NaMgSb in P4/nmm by PET-OMat-S (machine-learned potential) → average volume per atom 28 Å³/atom; vs measured: volume 27.57 Å³/atom (diffraction)